{"compound": "HfO5W", "space_group": "Pmm2, #25", "method": "r2SCAN", "remark": "doubtful: it includes the strain energy of another functional's geometry", "heat of formation [eV per atom]": -2.79}
{"compound": "tungstenite (S2W)", "space_group": "P6_3/mmc, #194", "method": "rev-vdW-DF2", "heat of formation [eV per atom]": -0.97, "observed": "formation enthalpy = -259.4 kJ/mol, or -0.8962 eV/atom (C7, 298.15 K)"}
{"compound": "MoReS3Se", "space_group": "Pm, #6", "method": "PBE+D3(BJ)", "heat of formation [eV per atom]": -0.64}
{"compound": "Al2B4N5P", "space_group": "C222, #21", "method": "r²SCAN+rVV10", "remark": "doubtful: it includes the strain energy of another functional's geometry", "heat of formation [eV per atom]": -0.92}
{"compound": "O5Pb2S", "space_group": "C2/m, #12", "method": "PBEsol", "remark": "doubtful: it includes the strain energy of another functional's geometry", "heat of formation [eV per atom]": -1.47, "observed": "formation enthalpy = -1.5313 eV/atom (298 K)"}
{"compound": "Si2N2O", "space_group": "Cmc21", "method": "SevenNet-0 (machine-learned potential)", "heat of formation [eV per atom]": -1.69, "observed": "formation enthalpy = -888 kJ/mol (powder, 298.15 K, Knudsen-cell mass spectrometry)"}
{"compound": "PdSi2Ti", "space_group": "Pmn2_1, #31", "method": "PBE", "heat of formation [eV per atom]": -0.52}
{"compound": "PdSe2", "space_group": "Pa-3, #205", "method": "PET-OMat-S (machine-learned potential)", "heat of formation [eV per atom]": -0.27}
{"compound": "C2ScTa", "space_group": "R-3m, #166", "method": "LDA", "remark": "doubtful: it includes the strain energy of another functional's geometry", "heat of formation [eV per atom]": -0.76}
{"compound": "B19 WIr", "space_group": "Pmma", "method": "LDA", "remark": "doubtful: it includes the strain energy of another functional's geometry", "heat of formation [eV per atom]": -0.31}
{"compound": "Al4AsP3", "space_group": "P-43m, #215", "method": "PBEsol+D3", "heat of formation [eV per atom]": -0.53}
{"compound": "AlInP2", "space_group": "P3m1, #156", "method": "MACE-MPA-0 (machine-learned potential)", "heat of formation [eV per atom]": -0.40}
{"compound": "GeS5Se3Sn3", "space_group": "P1, #1", "method": "SevenNet-l3i5 (machine-learned potential)", "heat of formation [eV per atom]": -0.30}
{"compound": "TlInPb2I6", "space_group": "Amm2", "method": "PET-OMAD-S (machine-learned potential)", "heat of formation [eV per atom]": -0.71}
{"compound": "Ca4Ge4MgPb3", "space_group": "P-43m, #215", "method": "r2SCAN", "heat of formation [eV per atom]": -0.34}
{"compound": "Br6Cs2Se", "space_group": "Fm-3m, #225", "method": "LDA", "remark": "doubtful: it includes the strain energy of another functional's geometry", "heat of formation [eV per atom]": -1.28}
{"compound": "Ge2PtZr", "space_group": "Pmn2_1, #31", "method": "r²SCAN+SOC", "remark": "doubtful: it includes the strain energy of another functional's geometry", "heat of formation [eV per atom]": -0.57}
{"compound": "BInP2", "space_group": "P3m1, #156", "method": "r2SCAN", "heat of formation [eV per atom]": 0.08}
{"compound": "LuNbO4", "space_group": "P2/c, #13", "method": "PBEsol", "heat of formation [eV per atom]": -3.24}
{"compound": "C2NbTa", "space_group": "P-6m2, #187", "method": "r2SCAN", "remark": "doubtful: it includes the strain energy of another functional's geometry", "heat of formation [eV per atom]": -0.26}
{"compound": "Mg3N8Si4Zn", "space_group": "P1, #1", "method": "PET-MAD-S 1.6 (machine-learned potential)", "heat of formation [eV per atom]": -1.30}
{"compound": "GeSSeSn", "space_group": "R3m, #160", "method": "PET-OMat-S (machine-learned potential)", "heat of formation [eV per atom]": -0.32}
{"compound": "PdSiW", "space_group": "Pnma, #62", "method": "PBE", "heat of formation [eV per atom]": -0.19}
{"compound": "LiPtSc2", "space_group": "Fm-3m, #225", "method": "PBE", "heat of formation [eV per atom]": -0.73}